1. Ag$_3$TeF in R3: r²SCAN (remark: doubtful) static dielectric constant ε$_0$ 16.8
2. zirconium molybdenum oxide ZrMo$_2$O$_8$ in Pmn2$_1$: r2SCAN+D3(BJ)-ATM static dielectric constant ε$_0$ 11.7
3. MgCu2SiSSe3 in Cm: r²SCAN static dielectric constant ε$_0$ 9.0
4. BaSr3CaO5 in Cm: r²SCAN static dielectric constant ε$_0$ 23.9
5. HgCN$_2$ in R$\bar{3}$m: GGA-PBEsol (remark: doubtful) static dielectric constant ε$_0$ 20.1
6. barium hafnium nitride BaHfN$_2$ in I$\bar{4}$2d: r²SCAN static dielectric constant ε$_0$ 15.7
7. tetragonal SrHfO$_3$ in I4/mcm, ε$_{biax}$ = +3% in the (100) plane: GGA-PBEsol static dielectric constant ε$_0$ 53.9; vs experimental value: unstrained SrHfO3 (Pnma): static permittivity 28 (single crystal)
8. HfTiN$_2$O in I4mm, ε$_{biax}$ = +1.6% in the (110) plane, all other strains zero: BLYP+U static dielectric constant ε$_0$ 29.9
9. rubidium potassium gold sulfide RbKAu$_2$S$_2$ in Amm2: GGA-PBEsol static dielectric constant ε$_0$ 9.7
10. sodium lithium niobium oxide Na$_2$LiNb$_3$O$_6$ in Cm: r²SCAN static dielectric constant ε$_0$ 13.3
11. lithium cadmium indium selenide LiCdInSe$_3$ in Cm: r²SCAN static dielectric constant ε$_0$ 9.1
12. Sc2S2Se in Immm: GGA-PBEsol static dielectric constant ε$_0$ 20.8
13. indium gallium nitride InGa$_4$N$_5$ in I$\bar{4}$m2: r²SCAN static dielectric constant ε$_0$ 10.8
14. Ruddlesden–Popper Sr$_3$Ti$_2$O$_7$ in I4/mmm, ε$_{biax}$ = -1.6% in the (001) plane: GGA-PBEsol static dielectric constant ε$_0$ 64.0; vs experimental value: unstrained Sr3Ti2O7 (I4/mmm): static permittivity 57.9 (ceramic, at 2.5 GHz)
15. Li$_2$CdGeBr$_6$ in R3, keeping the Li$_2$CdSnBr$_6$ lattice: GGA-PBEsol static dielectric constant ε$_0$ 23.6
16. ZnIn$_3$AsS$_4$ in P1: r2SCAN+D4 static dielectric constant ε$_0$ 9.9
17. LuS2 in C2/m: r²SCAN static dielectric constant ε$_0$ 11.3
18. MgZnCl4 in I-4: GGA-PBEsol static dielectric constant ε$_0$ 4.6
19. magnesium tin oxide Mg$_2$SnO$_4$ in Pbam: GGA-PBEsol static dielectric constant ε$_0$ 10.9; vs experimental value: Mg2SnO4 (alloy, Fd-3m): static permittivity 7.6 (microwave cavity)
20. GaVO4 in Fd-3m: r²SCAN static dielectric constant ε$_0$ 11.3
21. magnesium aluminum selenide MgAl$_2$Se$_4$ in P$\bar{4}$2m: LDA static dielectric constant ε$_0$ 8.4
22. Ga2Al3P4As in Imm2: r2SCAN+D4 static dielectric constant ε$_0$ 10.3
23. cadmium magnesium sulfide Cd$_4$MgS$_5$ in I$\bar{4}$m2: GGA-PBEsol static dielectric constant ε$_0$ 9.0
24. francium rubidium hydride Fr$_2$RbH$_3$ in I4/mmm, ε$_{biax}$ = -3% in the (100) plane: r²SCAN static dielectric constant ε$_0$ 10.0
25. ScIn2AlN4 in R-3m: GGA-PBEsol static dielectric constant ε$_0$ 38.1
26. NaLi$_2$BrI$_2$ in I4/mmm, pressurized to 1 GPa: GGA-PBEsol static dielectric constant ε$_0$ 11.8
27. CaMg5Se6 in C2/m, +0.5% biaxial strain in the (100) plane: r²SCAN static dielectric constant ε$_0$ 18.2
28. Ga$_3$AlPAs$_3$ in Pmm2, uniaxial strain ε = -0.75% along [010]: GGA-PBEsol (remark: doubtful) static dielectric constant ε$_0$ 13.9
29. B$_3$N$_2$P in I$\bar{4}$m2: GAM static dielectric constant ε$_0$ 9.6
30. sodium yttrium bismuth oxide NaYBi$_2$O$_6$ in R3, keeping the NaScBi$_2$O$_6$ lattice: GGA-PBEsol (remark: doubtful) static dielectric constant ε$_0$ 18.9
31. Pb2HgO2Cl2 in C2/m: r²SCAN static dielectric constant ε$_0$ 26.6
32. potassium rubidium zinc arsenide K$_3$RbZnAs$_2$ in R3m: r²SCAN (remark: doubtful) static dielectric constant ε$_0$ 8.0